First-principles data

Q: What does hybrid DFT (HSE06) give for BaCuBr5 (space group C2/c)?
A: The theoretical least direct gap is 1.14 eV and the theoretical band gap with spin-orbit coupling is 0.60 eV.

Measurements on ZnMnTe2 (alloy, F-43m) find an optical gap of 2.0 eV (UV-vis-NIR absorption edge).
Task: estimate the hybrid DFT (HSE06) result for ZnMnTe₂ (space group No. 160).
Answer: theoretical least direct gap 2.32 eV and theoretical band gap with spin-orbit coupling 2.20 eV

Task: estimate the r2SCAN+rVV10 result for Rb₃Sc₂US₆ (space group No. 12).
Answer: theoretical least direct gap 0.11 eV and theoretical band gap with spin-orbit coupling 0.00 eV

Task: estimate the hybrid DFT (HSE06) result for CsPmMo2O8 (space group P-3m1) (remark: 4f levels left out).
Answer: theoretical least direct gap 5.59 eV

As measured, As2S3 (P21/c) has a band gap of 2.7 eV (monoclinic alpha (orpiment), optical absorption). As measured, As2S3 (phase not stated) has a smallest direct gap of 2.9 eV (single crystal, optical absorption and reflectivity).
Task: estimate the GW (G0W0 from r2SCAN) result for orpiment (As2S3) (space group P21/c).
Answer: theoretical least direct gap 3.23 eV, quasiparticle weight at valence top 0.75, quasiparticle weight at conduction bottom 0.78, theoretical band gap with spin-orbit coupling 2.99 eV and theoretical least direct gap with spin-orbit coupling 3.22 eV

Task: estimate the hybrid DFT (HSE06) result for HfTiCo₂Sb₂ (space group No. 6).
Answer: theoretical least direct gap 1.42 eV, theoretical band gap with spin-orbit coupling 1.42 eV and theoretical least direct gap with spin-orbit coupling 1.43 eV

Q: What does DFT (r2SCAN) give for La₃Tc₂O₁₀ (space group No. 12)?
A: The theoretical least direct gap is 0.58 eV.

Q: What does r2SCAN+rVV10 give for RbKIn2Br4 (space group P2/m)?
A: The theoretical least direct gap is 2.82 eV.

Task: estimate the r2SCAN+rVV10 result for CdZnTeSe (space group R3m).
Answer: theoretical least direct gap 0.35 eV and theoretical band gap with spin-orbit coupling 0.09 eV

Q: What does hybrid DFT (HSE06) give for BaSn₂S₄ (space group No. 62)?
A: The theoretical least direct gap is 2.16 eV, the theoretical band gap with spin-orbit coupling is 2.03 eV and the theoretical least direct gap with spin-orbit coupling is 2.15 eV.

Q: What does hybrid DFT (HSE06) give for Rb₂KReO₄ (space group No. 82)?
A: The theoretical least direct gap is 3.35 eV, the theoretical band gap with spin-orbit coupling is 3.21 eV and the theoretical least direct gap with spin-orbit coupling is 3.36 eV.

Q: What does hybrid DFT (HSE06) give for C₂₂H₁₉CuN₃O₅S (space group No. 1)?
A: The theoretical least direct gap is 3.27 eV.

Task: estimate the hybrid DFT (HSE06) result for Pa2N2S (space group P-3m1).
Answer: theoretical least direct gap 0.30 eV

Q: What does DFT (r2SCAN) give for GaSbO₄ (space group No. 109)?
A: The theoretical least direct gap is 1.73 eV and the theoretical band gap with spin-orbit coupling is 1.73 eV.

Q: What does hybrid DFT (HSE06) give for Rb₂HAsO₄·6H₂O (space group No. 9)?
A: The theoretical least direct gap is 6.27 eV and the theoretical band gap with spin-orbit coupling is 6.20 eV.

Task: estimate the hybrid DFT (HSE06) result for Sr₄PBr₅ (space group No. 12).
Answer: theoretical least direct gap 2.80 eV and theoretical band gap with spin-orbit coupling 2.78 eV

Task: estimate the hybrid DFT (HSE06) result for SrBi₂Se₄ (space group No. 166).
Answer: theoretical least direct gap 1.21 eV, theoretical band gap with spin-orbit coupling 0.52 eV and theoretical least direct gap with spin-orbit coupling 0.52 eV

Q: What does hybrid DFT (HSE06) give for AgMgInF6 (space group P42nm)?
A: The theoretical least direct gap is 3.86 eV and the theoretical band gap with spin-orbit coupling is 3.55 eV.

Q: What does hybrid DFT (HSE06) give for Tl₂CaPbO₆ (space group No. 146)?
A: The theoretical least direct gap is 1.32 eV, the theoretical band gap with spin-orbit coupling is 1.29 eV and the theoretical least direct gap with spin-orbit coupling is 1.29 eV.

Task: estimate the hybrid DFT (HSE06) result for Rb₂BaCd₂Se₄ (space group No. 12).
Answer: theoretical least direct gap 2.19 eV and theoretical band gap with spin-orbit coupling 2.11 eV

Task: estimate the hybrid DFT (HSE06) result for Li₂ZnSiTe₄ (space group No. 82).
Answer: theoretical least direct gap 2.64 eV, theoretical band gap with spin-orbit coupling 2.12 eV and theoretical least direct gap with spin-orbit coupling 2.54 eV

Task: estimate the hybrid DFT (HSE06) result for Bi₂Cu(SeO₃)₄ (space group No. 14).
Answer: theoretical least direct gap 3.91 eV and theoretical band gap with spin-orbit coupling 3.82 eV

Q: What does hybrid DFT (HSE06) give for CsCuS3 (space group C2/c)?
A: The theoretical least direct gap is 2.09 eV and the theoretical band gap with spin-orbit coupling is 1.89 eV.

Q: What does DFT (r2SCAN) give for Sr₂CdPuO₆ (space group No. 14)?
A: The theoretical least direct gap is 0.83 eV and the theoretical band gap with spin-orbit coupling is 1.30 eV.